Calculated properties

compound & symmetry & case & method & remark & result & experiment \\
\hline
anatase TiO$_{2}$:Sc,Sb (2 Sc and 2 Sb at Ti sites, 8-formula-unit cell) & - & energetically preferred among sampled configurations, mechanically free, P2221 structure, axes a ≤ b of the anatase parent cell & DFT-LDA & not checked against measurements & lattice constant a 3.815 Å; unit cell parameter b 3.815 Å; length of lattice vector c 9.912 Å; volume per formula unit 36.06 Å³; largest deviation of α, β or γ from 90° 0.1 degrees & - \\
La-doped wurtzite GaN with La on 8.33% of cation sites & - & (0001) layer under equibiaxial strain of -1%, one Ga$_{44}$La$_{4}$N$_{48}$ special quasi-random cell, domain-wall-free polarity inversion through the h-BN-like layered structure & GGA-PBEsol & the same calculation in r2SCAN+rVV10 missed its lab check; real films switch at far lower fields & intrinsic coercive field from the maximum slope of the switching path, forward 43.8 MV/cm; E$_{c}$ (intrinsic, max. path slope, backward) 44.7 MV/cm & - \\
the gas-phase reaction Ta(NMe2) → Ta + NMe2 & - & - & a collision-limit estimate on ωB97M(2)//PBE0-D3(BJ) & not checked against measurements; spin-orbit coupling is treated only roughly & log10 of an upper bound on the high-pressure rate constant in s⁻¹ at 200 °C -18.0; log10 of an upper bound on the high-pressure rate constant in s⁻¹ at 300 °C -12.1; log10 of an upper bound on the high-pressure rate constant in s⁻¹ at 400 °C -7.9 & - \\
SrCd & No. 221 & crystal structure from r2SCAN & PBEsol + Boltzmann transport with a constant mean free path & the same calculation in r2SCAN missed its lab check & ordinary R$_{H}$ (295 K, B → 0) 0.744 ×10⁻¹⁰ m³/C & - \\
CH$_{3}$OH* → CH$_{3}$O* + H* on Al/Rh-terminated RhAl(110) & - & - & RPBE//rev-vdW-DF2 & - & activation energy from the adsorbed reactant 0.59 eV; E$_{TS}$ relative to the gas-phase reactant 0.42 eV & - \\
beta-Si$_{3}$N$_{4}$ & - & $\mathrm{Ir_{i}}$ defect, total magnetic moment 0 μB for q = -1 and 1 μB for q = -2 & r²SCAN & one charge is never the lowest (negative U); from an extrapolated curve; such values missed their lab check & structural relaxation energy of the q = -2 state from the atomic positions of the q = -1 state 1.62 eV; Huang–Rhys S of the final charge state -2 after a vertical transition at the geometry of charge state -1 74 & - \\
gaseous IrCl2 & - & name: iridium dichloride & binary-encounter-Bethe (BEB) theory on Hartree-Fock orbitals with an ωB97M-V threshold & not checked against measurements; Hartree-Fock's electronic state may differ from DFT's & total ionization cross section at an incident electron energy of 100 eV 10.4 Å²; total ionization cross section at an incident electron energy of 200 eV 8.32 Å²; total ionization cross section at an incident electron energy of 500 eV 4.91 Å²; total ionization cross section at an incident electron energy of 1000 eV 2.99 Å² & - \\
gas-phase dissociative ionization e⁻ + SbEt → Sb + C2H5⁺ + 2 e⁻ & - & - & PBE0-D3(BJ)//ωB97X-D3(BJ) & not checked against measurements & 0 K thermochemical threshold energy 10.09 eV & - \\
YRh$_{2}$Si$_{2}$ & No. 139 & - & r²SCAN & - & lattice constant a 4.041 Å; length of lattice vector c 9.952 Å & a = 4.018, c = 9.897 Å (powder, X-ray diffraction) \\
Si$_{36}$N$_{22}$C$_{28}$H$_{54}$ model of a-SiCN:H at 39 at% H & - & reaction Si-C + H2O → Si-OH + H-C of one molecule with one Si-C bond, at a representative 1.85 Å Si–C bond, attacked Si coordinated by 1 H, 1 N and 2 C, leaving C by 1 H and 3 Si at 106°, 110° and 116° to the bond & PBE0-D3(BJ) on r2SCAN+rVV10 geometries & barely checked against measurements; the glass is a bond-switching model; probably about 0.2 eV too low, to judge by coupled cluster on molecules & transition state energy E$_{TS}$ (referenced to the free gas and pristine glass) 2.45 eV; energy barrier relative to the most stable pre-reaction complex at the bond 3.09 eV & - \\
CH$_{3}$CH$_{2}$CH$_{3}$(a) → CH$_{3}$CH$_{2}$CH$_{2}$(a) + H(a) on the Al-terminated (110) face of Al$_{3}$Ti & - & - & harmonic transition-state theory on RPBE//rev-vdW-DF2 & - & log10 of the reverse rate coefficient in s⁻¹ per surface site at 300 °C, for unit coverages of the reacting species 4.0; reactive sticking coefficient at 300 °C (log10) -19.7 & - \\
wurtzite ZnO & No. 186 & $\mathrm{Bi_{Zn}}$ defect, q = +1, defect density 1×10²⁰ cm⁻³, without phonon-carrier scattering, orientational average & PBEsol (partly with r2SCAN force constants) + T-matrix and Boltzmann transport & the same calculation in r2SCAN missed its lab check on dopants that give free carriers; the defect's scattering is probably a little low & phonon thermal conductivity k$_{ph}$ at 300 K for a Casimir length of 20 nm 8.29 W/m-K; phonon thermal conductivity k$_{ph}$ at 300 K for a Casimir length of 100 nm 13.7 W/m-K; phonon thermal conductivity k$_{ph}$ at 300 K for a Casimir length of 1000 nm 18.4 W/m-K & - \\
Si(001)-(2×1):H surface with SB steps of the rebonded type, bare only at the reaction site & - & reaction Si(SiH3)4(g) → Si(SiH3)3* + SiH3* (dissociative adsorption) at two neighbouring rebonded atoms at a step's foot (bare Si and bare Si), in-plane supercell area 4.73 nm² & transition-state theory on rev-vdW-DF2//r2SCAN+rVV10 & r2SCAN+rVV10 missed its lab check on barriers; a barrierless path may exist & log k (base 10, s⁻¹) referenced to the adsorbed state, T = 400 °C 9.8; log k (base 10, s⁻¹) referenced to the adsorbed state, T = 600 °C 10.4; log k (base 10, s⁻¹) referenced to the adsorbed state, T = 800 °C 10.8; log k (base 10, s⁻¹) referenced to the adsorbed state, T = 1000 °C 11.1 & - \\
N on O's site in amorphous In-Ga-Zn oxide (In:Ga:Zn = 3:2:1) & - & at an O site originally bonded to Zn at 2.01 Å, In at 2.04 Å, In at 2.10 Å & HSE06 (relaxed in HSE06) & a learned potential made the glass; not checked against measurements, and a related check on crystals missed; one site in one model & reaction energy for filling the oxygen vacancy with ½N$_{2}$ (charge state 0 → -1, Fermi level at the CBM, negative if favorable) 0.97 eV; reaction energy for filling the oxygen vacancy with ½N$_{2}$ (charge state +2 → -1, Fermi level at the CBM, negative if favorable) 0.99 eV & - \\
bare Ge(100), with buckled dimers (p(2×2)) & - & etch step (*Ge)2(*GeF)GeF → the surface without it + GeF2(g) (GeF2 leaving, with its neighbour's F; once the site has reacted with 1 F2), 1.28 nm² cell & r2SCAN+rVV10 & not checked against measurements; for the first to leave a perfect terrace; it's only for a move to another site & energy change of the surface reaction up to the adsorbed products, without desorption 2.19 eV & - \\
gas-phase dissociative electron attachment e⁻ + MoO2(Me-amd)2 → MoO(Me-amd)2⁻ + O & - & Me-amd: N,N'-dimethylacetamidinato & PBE0-D3(BJ)//ωB97X-D3(BJ) & not checked against measurements & 0 K thermochemical threshold energy 5.42 eV & - \\